{"compound": "zinc-blende TaN", "method": "DFT (PBE)", "density of states at the Fermi level [states/eV per atom]": 0.705, "mean Fermi velocity [10⁵ m/s]": 3.619}
{"compound": "BaVN2O8", "space_group": "C2/m", "method": "DFT (r2SCAN)", "computed gap between filled and empty bands at the mesh's k-points, which can be wider than the band gap (0 if under 0.1 eV) [eV]": 0.81}
{"compound": "Al₃PAsSb", "space_group": "P3m1", "system": "strained +1.5% in shear between [0001] and [11-20]", "method": "DFT (PBEsol)", "remark": "without LO-TO splitting", "highest zone-center phonon [cm-1]": 425}
{"compound": "AgAu3S8", "space_group": "Amm2", "method": "TPSS", "density of states within about 0.4 eV of the Fermi level [states/eV per atom]": 0.298}
{"compound": "B₂NP", "space_group": "R3m", "system": "50% unlike-species pairs, Pm ordering", "method": "revPBE", "computed band gap [eV]": 0.33}
{"compound": "hafnium zirconium oxide HfZr₂O₆", "space_group": "C2", "system": "under uniaxial strain of +2.4% in the [100] direction, other dimensions fixed", "method": "DFT (PBE)", "energy relative to the unstrained cell [meV/atom]": 4.047, "uniaxial stress, positive in tension [GPa]": 2.131}
{"compound": "Ga₃Al₂PAs₄", "space_group": "R3m", "method": "GFN1-xTB (tight binding)", "volume [Å³/atom]": 22.7}
{"compound": "Mn-Cd-Al compound MnCd₂Al", "space_group": "Fm-3m", "method": "PET-OMat-S (machine-learned potential)", "volume [Å³/atom]": 18.5}
{"compound": "CuTiO2", "space_group": "R-3m", "method": "DFT (PBEsol)", "lattice constant a [Å]": 2.914, "lattice constant c [Å]": 17.88, "density [g/cm³]": 5.434, "mean distance to the nearest neighbour [Å]": 1.900}
{"compound": "Sc2ZnSiO6", "space_group": "P-6m2", "method": "MACE-MPA-0 (machine-learned potential)", "bulk modulus [GPa]": 109}
{"compound": "SnOS", "space_group": "P2₁3", "method": "DFT (r2SCAN)", "Poisson's ratio (Hill average)": 0.412, "longitudinal speed of sound in a polycrystal [km/s]": 4.932, "transverse speed of sound in a polycrystal [km/s]": 1.908, "elastic Debye temperature [K]": 257.4}
{"compound": "α-MoO₃", "method": "DFT (LDA)", "energy relative to the Cmcm structure [meV/atom]": -9.40}
{"compound": "titanium molybdenum nickel silicide TiMoNi₂Si₄", "space_group": "P2/m", "method": "MACE-MPA-0 (machine-learned potential)", "bulk modulus [GPa]": 179}
{"compound": "brannerite-type ZnV₂O₆", "method": "DFT (r2SCAN)", "lattice constant a [Å]": 9.261, "lattice constant b [Å]": 3.495, "lattice constant c [Å]": 6.574, "density [g/cm³]": 4.431, "mean distance to the nearest neighbour [Å]": 1.746, "β of the conventional cell [°]": 112.0, "experiment": "a = 9.245, b = 3.528, c = 6.573 Å (powder XRD, on the paper's own axes); ZnV2O6 (C2): density = 4350 kg/m³"}
{"compound": "magnesium zinc oxide MgZnO₂", "space_group": "P3m1", "method": "DFT (LDA)", "remark": "doubtful", "hole mass (harmonic mean over directions) [m_e]": 0.741}
{"compound": "SnSi₂Ge₃", "space_group": "P3m1", "system": "under uniaxial strain of +2.4% in the [1-100] direction, other dimensions fixed", "method": "GFN1-xTB (tight binding)", "energy relative to the unstrained cell [meV/atom]": 4.774, "uniaxial stress, positive in tension [GPa]": 2.505}